With DFT (PBEsol), we obtain for SnGa2Fe5 (space group I4/mmm) a density of 8.961 g/cm³, a mean distance to the nearest neighbour of 2.469 Å, a lattice constant a of 4.227 Å, a lattice constant c of 11.15 Å and a mean distance from the Sn site to its 8 nearest neighbours of 2.581 Å.

Calculations on FeIn2BiO6 (space group R3) with evGW@r2SCAN (remark: not the ground state) yield a calculated band gap of 3.38 eV.

Calculations on ZnAuCuPd2 (space group Cmcm) with PET-OMat-S (machine-learned potential) (remark: without LO-TO splitting) yield a highest zone-center phonon frequency of 218 cm⁻¹.

Calculations on Ni2CoTi2Si4 (space group P-3m1) with PBEsol+DMFT yield a largest lasting moment of a d shell in the paramagnet of 0.164 μB, a largest instantaneous moment of a d shell of 1.624 μB and a mass enhancement of the quasiparticles of 1.128.

Calculations on VNi7 (space group P-6m2) with MEAM (force field) yield a volume of 11.6 Å³ per atom.

With CHGNet 0.3.0+D3(BJ) (machine-learned potential), we obtain for C6H15Cl3CuN2O (space group Pna21) (at 0.5 gigapascals) a lowest optical phonon at the zone centre (negative if imaginary) of 26.52 cm⁻¹.

Calculations on Cu2W3Ta (space group Cmmm) with DFT-LDA yield a calculated band gap of 0.00 eV.

Calculations on C6H10N22O4 (space group P-1) (at 3 gigapascals) with HSE06+D3(BJ) (remark: without LO-TO splitting) yield a highest zone-center phonon frequency of 3623 cm⁻¹. Experiment gives C6H10N22O4 (P-1) at ambient pressure a highest zone-centre phonon of 3417 cm⁻¹ (infrared).

With r2SCAN meta-GGA, we obtain for Cu4MgCaSr2Sb4 (space group C2/m) (biaxially strained by -0.5% in the (001) plane) a volume of 23.6 Å³ per atom.

Calculations on Sc4CoCu3 (space group P4/mmm) with MACE-MPA-0 (machine-learned potential) yield a shear modulus (Hill average) of 42.86 GPa, a Young's modulus (Hill average) of 110.3 GPa, an elastic constant C11 of 144.1 GPa, an elastic constant C12 of 55.73 GPa, an elastic constant C13 of 59.75 GPa and an elastic constant C33 of 139.6 GPa.

With SCAN, we obtain for sulfuric anhydride (space group P21/c) an onset of strong absorption (10 per μm) of 7.080 eV, a reflectance at 589 nm of 6.783 %, a refractive index at 589 nm of 1.704, an extinction coefficient at 589 nm of 0.000, a refractive index at 193 nm of 2.044 and an extinction coefficient at 193 nm of 0.002.

Calculations on Sn7C (space group Pm) with optB88-vdW (remark: doubtful: it includes the strain energy of another functional's geometry) yield a formation energy of 0.41 eV per atom.

Calculations on NbAlF3 (space group Pm-3m) with r2SCAN meta-GGA yield a density of states within about 0.2 eV of the Fermi level of 1.303 states/eV per atom.

Calculations on Sc2MnAuC (space group P4/mmm) with PET-OMat-S (machine-learned potential) (remark: not the ground state) yield a formation energy of -0.57 eV per atom.

Calculations on Ni2Sc3Mg (space group P4/mmm) with r2SCAN meta-GGA yield a density of states within about 0.2 eV of the Fermi level of 0.721 states/eV per atom.

Calculations on ScIn3S6 (space group R-3) (+0.5% biaxial strain in the (10-10) plane) with r2SCAN meta-GGA yield an energy relative to the unstrained cell of 0.393 meV/atom and a mean in-plane stress, positive in tension of 0.620 GPa.

With GAM, we obtain for Pt2NiSn (space group P4/mmm) an elastic constant C13 of 130.4 GPa, an elastic constant C33 of 243.4 GPa, an elastic constant C44 of 112.0 GPa, a Poisson's ratio (Hill average) of 0.275, a longitudinal speed of sound in a polycrystal of 4.345 km/s and a transverse speed of sound in a polycrystal of 2.421 km/s.

With HSE06 hybrid DFT, we obtain for vanadium(IV) telluride (space group P63mc) (under biaxial strain of +2.25% in the (0001) plane, other dimensions fixed) a calculated band gap of 0.00 eV.

With r2SCAN meta-GGA, we obtain for HfNi5 (space group Cmmm) a volume of 11.9 Å³ per atom.

With r2SCAN meta-GGA, we obtain for SnSb2Se2Te2 (space group I-4m2) a lattice constant a of 6.056 Å, a lattice constant c of 11.52 Å, a density of 6.095 g/cm³ and a mean distance to the nearest neighbour of 2.935 Å.

With MACE-MPA-0 (machine-learned potential), we obtain for tetragonal strontium titanium oxide (at 3 gigapascals) a volume of 12.0 Å³ per atom. In the lab, SrTiO3 (I4/mcm) at ambient pressure shows a volume of 11.84 Å³/atom (diffraction).

Calculations on In2B2N3Sb (space group Imm2) with DFT (PBEsol) yield a density of states within about 0.2 eV of the Fermi level of 0.179 states/eV per atom.

Calculations on orthorhombic L-cysteine (C3H7NO2S) with r2SCAN+D3(BJ)-ATM yield a formation energy of -0.49 eV per atom. In experiments on C3H7NO2S (P212121), the formation enthalpy is -534.1 kJ/mol (quoted from NIST WebBook).

With PET-OMat-S (machine-learned potential), we obtain for AlPtTcTi (space group F-43m) (remark: without LO-TO splitting) a highest zone-center phonon frequency of 300 cm⁻¹.

With DFT (PBEsol), we obtain for Mo2LaSi2C (space group P4/mmm) a volume of 16.0 Å³ per atom.

Calculations on post-perovskite MgGeO3 (space group Cmcm) (at 8 GPa) with SCAN+rVV10 yield a hole mass (harmonic mean over directions) of 1.666 m_e.

Calculations on Al5Mn2V (space group I4/mmm) with SevenNet-l3i5 (machine-learned potential) yield a shear modulus (Hill average) of 44.03 GPa, a Young's modulus (Hill average) of 117.7 GPa, an elastic constant C11 of 189.6 GPa, an elastic constant C12 of 102.5 GPa, an elastic constant C13 of 105.9 GPa and an elastic constant C33 of 118.5 GPa.

With r2SCAN meta-GGA, we obtain for ZnKRbTe (space group F-43m) a formation energy of -0.63 eV per atom.

Calculations on GaB3NPAs2 (space group Cm) with PBEsol+D3(BJ) yield a hole mass (harmonic mean over directions) of 0.281 m_e.

With PBEsol+DMFT, we obtain for Co2Pt2Cu3 (space group C2/m) a largest lasting moment of a d shell in the paramagnet of 1.319 μB, a largest instantaneous moment of a d shell of 1.761 μB and a mass enhancement of the quasiparticles of 3.611.

With HSE06 hybrid DFT, we obtain for Al3Ag2 (space group I4/mmm) (with the lattice vectors of Ru2Al3) a calculated band gap of 0.00 eV.

With HSE06 hybrid DFT, we obtain for MoW5Nb (space group Fmm2) (biaxially strained by +1.5% in the (001) plane) a calculated band gap of 0.00 eV.